Simulation summary

r²SCAN+D4 predicts that neutral fluorine at an interstitial site in α-AlLiO2 in R-3m (in-plane biaxial strain of -0.75%, (0001) orientation (pseudocubic {111}), 28-atom simulation cell) has a net μ_spin per cell of 1 μ_B and a maximum spin magnetic moment on a single atom of 0.460 μ_B.

DFT (PBEsol) gives NbBiSrBaO6 in I-4 an ε∞ (isotropic average) of 5.996, a directionally averaged long-wavelength refractive index of 2.449 and a birefringence Δn (ne − no) of -0.008.

HSE06@PBE gives a neutral indium-on-gallium antisite defect (site 1 of 3) in Ga3InSe4 in P3m1 (32 atoms per supercell) a calculated max. energy gap near EF of 1.256 eV and a calculated HOMO-LUMO gap of 1.256 eV.

DFT (PBEsol) predicts that a neutral silicon-on-germanium antisite defect in GeSi2N4 in P21/m (28-atom cell, chemical potentials of the pure elements) has an energy of formation of -2.4 eV.

In experiments on CoSi2 (Fm-3m), the volume is 12.87 Å³/atom (diffraction). DFT (PBEsol) gives fluorite-type CoSi2 a V/N of 12 A^3/atom.

DFT-LDA predicts that TiTaRuCo in P4mm has a near-Fermi-level density of states (DOS, window half-width ≈ 0.2 eV) of 1.149 states/eV per atom, an average electron speed at the Fermi level of 2.962 10⁵ m/s and a maximum spin magnetic moment on a single atom of 0.000 μ_B.

SevenNet-0 (machine-learned potential) gives Ge2BiSb3Te8 in Cm (remark: doubtful: it includes the strain energy of another functional's geometry) a formation energy from the elements of -0.2 eV/atom.

DFT-LDA gives InGaSbBi in R3m (remark: without LO-TO splitting) a top zone-centre optical mode of 197 cm^-1.

Experiment gives CdTe (F-43m) a volume of 34.01 Å³/atom (diffraction). r²SCAN+D4 predicts that CdTe has a V/N of 35 A^3/atom.

DFT (PBEsol) gives a Ta3B4(010) slab in Immm (6.5 Å thick film) a calculated bandgap energy of 0.0 eV.

HSE06 hybrid DFT predicts that a two-dimensional crystal of MoS2 has a calculated max. energy gap near EF of 2.245 eV and a calculated HOMO-LUMO gap of 2.245 eV.

PET-OMAD-S (machine-learned potential) predicts that Ga2AlIn3P5As in P1 has a V/N of 23 A^3/atom.

DFT (PBEsol) predicts that Nb2NaO5 in Cmmm has a unit-cell parameter a of 4.058 angstrom, a b-axis length of 12.26 angstrom, a c-axis lattice parameter of 3.899 angstrom, a ρ_calc of 4.945 g cm⁻³, an avg. NN distance rNN of 2.072 angstrom and a mean Na–neighbor distance (12 nearest neighbors) of 2.802 angstrom.

r²SCAN+rVV10+SOC predicts that tantalum on the tungsten site (site 1 of 3) in MoW3Se7Te in Cm (1 out of 6) (remark: doubtful: it includes the strain energy of another functional's geometry) has a substitutional energy of -0.8 eV.

PET-MAD-S 1.6 (machine-learned potential) predicts that a Ga2In3P3As2(010) slab in Cm (8.3 Å thick film) has a surface energy γ of 0.6 J m⁻².

PW91 predicts that indium on the tin site in SnS2 in I41/amd (1 out of 8) has a net μ_spin per cell of 0.932 μ_B and a maximum spin magnetic moment on a single atom of 0.113 μ_B.

PET-MAD-S 1.6 (machine-learned potential) gives a neutral hafnium vacancy (next to 4 N) in Hf4CN2 in Cmme (28-atom cell, chemical potentials of the pure elements) an energy of formation of 3.1 eV.

PBE0@PBE gives an AlBN2(11-20) slab in P3m1 (4.3 Å thick film) an ionization energy of 6.1 eV.

DFT-LDA gives a Ge2BiSbTe5(010) slab in Cm (12.1 Å thick film) an ionization energy of 4.9 eV.

optB88-vdW predicts that a TaTiC(11-20) slab in P3m1 (9.2 Å thick film) has a near-Fermi-level density of states (DOS, window half-width ≈ 0.2 eV) of 0.778 states/eV per atom.

MACE-MPA-0 (machine-learned potential) gives a Zn2CdMgO4(11-20) slab in P3m1 (6.6 Å thick film) a surface energy γ of 0.9 J m⁻².

DFT (PBE) gives selenium on the antimony site (3-fold site) in InB3P2Sb2 in Pm (doped with 25% selenium) a near-Fermi-level density of states (DOS, window half-width ≈ 0.4 eV) of 0.243 states/eV per atom.

DFT-LDA predicts that the (11-20) surface of TlSbPBr in R3m (7.9 Å film) has an ionization energy of 4.5 eV.

vdW-DF-cx gives the neutral sulfur self-interstitial in MoNbS4 in R3m (24 atoms per supercell) a near-Fermi-level density of states (DOS, window half-width ≈ 0.4 eV) of 0.208 states/eV per atom.

WC predicts that the (010) surface of SnGeN2 in Ima2 (11.7 Å film) (remark: doubtful: it includes the strain energy of another functional's geometry) has a surface energy γ of 1.2 J m⁻².

DFT (PBEsol) predicts that arsenic on the silicon site in alpha-Pt2Si (1 out of 8) has a unit-cell parameter a of 3.917 angstrom, a c-axis lattice parameter of 6.071 angstrom, an average of the 8 shortest interatomic distances from the doping site of 2.530 angstrom and a per-atom volume change ΔV/V0 of 1.454 %.

LDA+U gives the (110) surface of ZnCdO2 in P4/mmm (4.5 Å film) a near-Fermi-level density of states (DOS, window half-width ≈ 0.2 eV) of 0.064 states/eV per atom.

r2SCAN meta-GGA predicts that antimony on the bismuth site in cubic BiLi3 (1 out of 8) has a unit-cell parameter a of 6.681 angstrom and a per-atom volume change ΔV/V0 of -0.886 %.

HSE06+D3(BJ) predicts that a two-dimensional crystal of Ga4Te2SeS (remark: doubtful) has a conduction band minimum below the vacuum level of 3.7 eV.

HSE06 hybrid DFT gives a GaIn3N4(010) slab in Cm (8.7 Å thick film) a calculated minimum direct band gap of 1.391 eV.

SevenNet-l3i5+D3(BJ) (machine-learned potential) predicts that InAgTe2 in I-42d has a shear modulus (VRH average) of 9.56 GPa, a VRH-averaged elastic modulus E of 26.51 GPa, a c11 of 46.81 GPa, a c12 of 34.74 GPa, a c13 of 34.97 GPa and a c33 of 47.24 GPa.

DFT (PBEsol) gives NbIn3N4 in Pm-3m a bulk modulus K of 195 GPa.